At the r²SCAN level, Li2Mn2GaTe5 (C2/m) shows a maximum on-site magnetic moment of 4.31 Bohr magnetons, a magnetisation μ_0M of 0.00 T, an abs(P(E_F)) of 0.0 % and an energy by which FM order is favored over the best competing order of -45 meV per magnetic atom.
At the r2SCAN+rVV10 level, BaMg2P2 (barium magnesium phosphide) (#164) shows an atomic volume of 25 Å³/atom.
At the r²SCAN level, Li2ReP (lithium rhenium phosphide) (#129) shows an atomic volume of 12 Å³/atom.
According to r²SCAN, the Fe-Re-Al compound Fe2ReAl (#123) has a maximum on-site magnetic moment of 2.47 Bohr magnetons, a magnetisation μ_0M of 0.00 T, an abs(P(E_F)) of 0.0 % and an energy by which FM order is favored over the best competing order of -303 meV per magnetic atom.
At the PBE+U level, MgMnO2(OH)2 (#43) shows a net spin moment of 0.4 μ_B/atom.
At the r²SCAN level, the Mg-Ni compound MgNi2 (#194) shows a net spin moment of 0.2 μ_B/atom.
At the r2SCAN+rVV10 level, Mn3Se2S (#189) shows an atomic volume of 19 Å³/atom.
According to r²SCAN, W2FeNiSi2 (Cmcm) has a net spin moment of 0.0 μ_B/atom.
According to r²SCAN, LiAuGa (P-62m) has an enthalpy of formation of -0.5 eV per atom.
At the r²SCAN level, Lu2Ni2Sn (P4/mbm) shows a K_0 of 103 GPa.
According to r²SCAN, Fe2HfN3 (iron hafnium nitride) (#160) has a ρ_calc of 7.92 g/cm^3, an energy relative to the most stable decomposition products of 75 meV atom⁻¹ and an E_coh per atom of 5.74 eV per atom.
According to r2SCAN, harmonic, double perovskite Pb2MgTeO6 (#148) has a r2SCAN-calculated lowest optical vibrational frequency at Γ (minus sign for imaginary modes) of -28 1/cm, a largest vibrational wavenumber at the Brillouin-zone centre (r2SCAN, LO shift omitted) of 746 1/cm, a lowest wavenumber of the cell-doubling phonons calculated with r2SCAN (negative if imaginary) of 6 1/cm, a frequency of the most unstable phonon mode from r2SCAN (negative, or 0 if all modes are stable) of -28 1/cm and a maximum phonon frequency (r2SCAN) of 747 1/cm. Experimentally, Pb2MgTeO6 (Fm-3m) has a highest zone-centre phonon of 761 cm⁻¹ (powder, Raman).
According to r2SCAN+rVV10, B3 beryllium selenide has a ρ_calc of 4.28 g/cm^3, an energy relative to the most stable decomposition products of -943 meV atom⁻¹ and an E_coh per atom of 4.24 eV per atom. When BeSe (F-43m) is measured, the density is 4.315 g/cm³ (sphalerite) and the cohesive energy is 725 kJ/mol (heats of formation).
At the GGA-PBEsol level, Y3Tc5NiSi6 (yttrium technetium nickel silicide) (#22) shows a PBEsol temperature derivative of pressure at constant volume and 300 K of 3.06 MPa/K.
According to r²SCAN, the Zr-Ni-Cu-Al compound Zr3Ni2CuAl3 (#189) has an enthalpy of formation of -0.6 eV per atom.
At the HSE level, Lu2MgO4 (lutetium magnesium oxide) (#55) shows a net spin moment of 0.0 μ_B/atom.
According to r²SCAN, CuNi2O3 (I4/mmm) has an atomic volume of 9 Å³/atom.
At the r2SCAN+rVV10 level, Ba2VSeS4 (P-1) (gap: HSE06, wavelength: 589, thickness: 500) shows a calculated Kane parameter E_p for the transition across the lowest direct bandgap of 0.07 eV.
At the GGA-PBE level, ScTiCrB6 (scandium titanium chromium boride) (#51) shows a ρ_calc of 4.38 g/cm^3, an energy relative to the most stable decomposition products of 19 meV atom⁻¹, an E_coh per atom of 6.48 eV per atom and a N(E_F) of 0.14 per eV per atom.
At the r²SCAN level, NaBi2FeS5 (sodium bismuth iron sulfide) (#10) shows an atomic volume of 25 Å³/atom.
At the r²SCAN level, BaBC3N3 (R-3c) shows an atomic volume of 16 Å³/atom.
According to G0W0 with the Bethe-Salpeter equation (from r2SCAN), H2SiO2 (P6122) has a calculated G0W0+BSE optical gap of 9.26 eV, a lowest G₀W₀-BSE excitation energy at Q = 0 of 9.26 eV and a calculated E_b of the optical-gap exciton of 1.84 eV.
At the r2SCAN+rVV10 level, NiSe (nickel(II) selenide) (#129) shows an enthalpy of formation of -0.3 eV per atom. In the lab, NiSe (phase not stated) shows a formation enthalpy of -14.7 kcal/mol (precipitated).
According to GGA-PBE, the K-Au compound KAu2 (#227) has a net spin moment of 0.0 μ_B/atom.
According to r²SCAN, Lu3MgN (Pm-3m) has a ρ_calc of 8.86 g/cm^3, an energy relative to the most stable decomposition products of 32 meV atom⁻¹, an E_coh per atom of 4.71 eV per atom and a N(E_F) of 0.70 per eV per atom.
At the r2SCAN+U level, LiMnSn2O6 (C2/m) shows an enthalpy of formation of -1.9 eV per atom.
At the r2SCAN+rVV10 level, VReCl6 (P31m) shows a maximum on-site magnetic moment of 2.05 Bohr magnetons, a magnetisation μ_0M of 0.00 T and an energy by which FM order is favored over the best competing order of -97 meV per magnetic atom.
At the r2SCAN+rVV10 level, PoTe (#154) shows an enthalpy of formation of 0.0 eV per atom.
At the r2SCAN+rVV10 level, VTcCl6 (P31m) shows a maximum on-site magnetic moment of 1.99 Bohr magnetons, a magnetisation μ_0M of 0.00 T and an energy by which FM order is favored over the best competing order of -88 meV per magnetic atom.
According to r2SCAN+rVV10, KF3 (potassium fluoride) (#166) has a ρ_calc of 2.84 g/cm^3 and an E_coh per atom of 2.50 eV per atom.
At the r²SCAN level, U3PN4 (#166) shows an energy released on reaction with ice of 1.22 eV per molecule.
At the r²SCAN level, KMn4AsS3 (#63) shows a ρ_calc of 3.11 g/cm^3, an energy relative to the most stable decomposition products of 41 meV atom⁻¹ and an E_coh per atom of 3.82 eV per atom.